First-principles data

compound, symmetry, system, method, remark, result, experimental value
SiP, R-3m, biaxially strained by -1% in the (0001) plane, r2SCAN+D3(BJ), -, V/N 19.9 A^3/atom, "unstrained SiP (Cmc21): volume 20.64 Å³/atom (293 K, diffraction)"
Ag3Al, Cmmm, on the lattice of Zn3Al, DFT-PBEsol, without LO-TO splitting, highest-frequency Γ mode without LO–TO splitting 285 cm^-1, -
La2IrAg, P4/mmm, -, LDA+SOC, -, computed band gap 0.00 eV, -
Cd3ZnIn2, P4/mmm, -, DFT-PBEsol, without LO-TO splitting, highest-frequency Γ mode without LO–TO splitting 134 cm^-1, -
AlBiSe, P21/m, +2.4% strain applied along the [010] axis, DFT (LDA), without LO-TO splitting, highest-frequency Γ mode without LO–TO splitting 382 cm^-1, -
TiGeSi2O8, Immm, -, rigid-ion Morse (force field), -, VRH shear modulus G 132.5 GPa; E_VRH 343.4 GPa; frequency of the highest optical mode at Γ in the computed cell 987.6 cm^-1; Poisson's ratio (Voigt–Reuss–Hill average) 0.296; isotropic aggregate VP 9.942 km s⁻¹; vt (polycrystal) 5.353 km s⁻¹, -
PtSSe, C2/m, biaxially strained by -1.2% in the (100) plane, DD-RSH-CAM, -, computed minimum direct energy gap 1.758 eV, -
SrCaNBr, P-3m1, -, DFT-r2SCAN, -, electron effective mass m* 0.76 m₀, -
SrCoRuGe2, I-4m2, -, AM05, -, N(E) within ~0.2 eV of EF 0.511 states/eV per atom, -
TaCu2Ga3, P4/mmm, -, DFT-PBEsol, -, computed band gap 0.00 eV, -
MgAg2SiS4, I-42m, -, mTASK, -, hole effective mass mh* harmonically averaged over directions 1.237 m₀, -
K2BaCd2O4, C2/m, -, r2SCAN+rVV10, doubtful: it includes the strain energy of another functional's geometry, heat of formation -1.67 eV per atom, -